[r2SCAN meta-GGA] hexagonal CoZr6As2(11-20) (space group P-62m, no. 189), no spin: surface formation energy = 1.6 J m⁻²
[r2SCAN meta-GGA] Dy2RuCd2 (space group I4/mmm): incompressibility = 73 GPa
[HSE06 hybrid DFT] monoclinic Ga2Cu2SeS3 (space group C2, no. 5): calculated energy gap = 1.9 eV; vs measured: CuGaS1.5Se0.5 (alloy, I-42d): band gap 2.29 eV (experimental value quoted from Samanta)
[r2SCAN meta-GGA] monoclinic Hf4AgCa23O32 (space group P2/m, no. 10): maximum local magnetic moment = 0.38 Bohr magnetons, magnetisation μ_0M = 0.00 T, magnetic energy difference ΔE = E_other − E_FM (lowest-energy other order) = -3 meV per magnetic atom
[r²SCAN+D4] 1T-TaTe2 (space group P-3m1): ΔE_f = -0.4 eV atom⁻¹
[r2SCAN meta-GGA] Rb2HfF6 (space group P-3m1): hole polaron level depth (ε_pol − E_VBM) = 4.92 eV, hole self-trapping energy = 1.916 eV
[HSE06 hybrid DFT] monoclinic Ca5P8 (space group C2/m, no. 12): calculated energy gap = 1.9 eV
[r²SCAN+U] trigonal V2Tl2Rb2O7 (space group P-3m1, no. 164): volume per atom = 19 Å3/atom
[r2SCAN meta-GGA] SrLaAgS3 (space group Pnma): calculated energy gap = 2.5 eV
[HSE06 hybrid DFT] hexagonal CdLiBO3: calculated smallest direct gap = 4.19 eV
[r2SCAN meta-GGA] Ra2CaOsO6 (space group Fm-3m): elongation of the Wulff shape = 1, equilibrium crystal shape (ECS) flatness = 1, weighted surface energy of the Wulff shape = 1.025 J m⁻², ΔE_f (5 nm particle) = -2.353 eV atom⁻¹, equilibrium crystal shape (ECS) sphericity Ψ = 0.96
[HSE06, as a correction to r²SCAN+rVV10] Ag3InGa2Se6 (space group I-4), (110) surface: ionisation potential at the HSE06 level = 6.00 eV, EA (HSE06, most stable surface) = 4.65 eV
[G0W0 with spin-orbit coupling] monoclinic Ba2GeSb2 (space group P21/c, no. 14): calculated energy gap = 0.8 eV
[r²SCAN+rVV10] BaCa2(CO3)2F2 (space group Cmcm): hole polaron level depth (ε_pol − E_VBM) = 2.20 eV, hole self-trapping energy = 0.924 eV
[r2SCAN meta-GGA] tetragonal CuNiCeGe2 (space group P4/nmm, no. 129): ΔE_f = -0.7 eV atom⁻¹
[DD-RSH-CAM with spin-orbit coupling] monoclinic HgMg2Te3 (space group Cc, no. 9): calculated energy gap = 2.3 eV
[r²SCAN+rVV10] rhombohedral Sc2SBr2 (space group R-3m, no. 166): ρ = 4.13 g/cc, decomposition energy (negative if stable) = -39 meV/atom, E_coh = 4.87 eV atom⁻¹, density of states at the Fermi level = 0.38 per eV per atom
[r2SCAN meta-GGA] Pt8Al (space group I4/mmm), neutral Pt vacancy: total magnetic moment change ΔM upon vacancy formation = 0.00 Bohr magnetons
[r²SCAN+rVV10] triclinic IrIn32Hg7Se24 (space group P1, no. 1): volume per atom = 28 Å3/atom
[r2SCAN meta-GGA] tetragonal Pd2Ti(110) (space group I4/mmm, no. 139): surface formation energy = 1.6 J m⁻²
[r2SCAN meta-GGA] tetragonal Sn2GaLa5 (space group I4/mcm, no. 140): shear modulus = 19 GPa, Young's modulus = 50 GPa
[r2SCAN meta-GGA] α-ZnP2O6 (space group C2/c): volume per atom = 11 Å3/atom; vs measured: volume 11.31 Å³/atom (diffraction)
[r2SCAN meta-GGA] Fe3Pd4 (space group C2/m), neutral Fe vacancy, Fe-rich: E_f = 1.3 eV
[RPBE] TbPdSn (space group Pnma), (101) surface: E_ads(H) from RPBE = -0.38 eV
[r2SCAN meta-GGA] MgCd2S3 (space group Cmc21), (100) surface: surface formation energy = 0.5 J m⁻²
[HSE06 hybrid DFT] triclinic MnTe7S8O32 (space group P1, no. 1): ΔE_f = -1.0 eV atom⁻¹
[r2SCAN meta-GGA] orthorhombic Cu10Hf7(221) (space group Cmce, no. 64): surface formation energy = 2.2 J m⁻²
[r2SCAN meta-GGA] V64ZnAl31C32 (space group P-6m2): ρ = 4.99 g/cc, decomposition energy (negative if stable) = 0 meV/atom, E_coh = 5.71 eV atom⁻¹, density of states at the Fermi level = 0.57 per eV per atom
[a hydrogen-like model (on r²SCAN+rVV10's band mass)] 2H-WS2 (space group P63/mmc), interstitial Ga (remark: a hydrogen-like estimate): HSE06 donor ionization energy = 0.08 eV, HSE06 trap depth of the deepest defect level, relative to the nearest band edge = 0.08 eV
[r²SCAN+U] monoclinic Fe2K4O5 (space group P21/c, no. 14): incompressibility = 53 GPa
[r2SCAN meta-GGA] orthorhombic Sn3Pd2Ce (space group Pbcm, no. 57): volume per atom = 23 Å3/atom
[r2SCAN meta-GGA] Fe5Co4Ge (space group C2/m), (100) surface: E_ad of H using r²SCAN = -0.63 eV, E_ad of S using r²SCAN = -2.49 eV, r2SCAN adsorption energy of H relative to that of S = 1.87 eV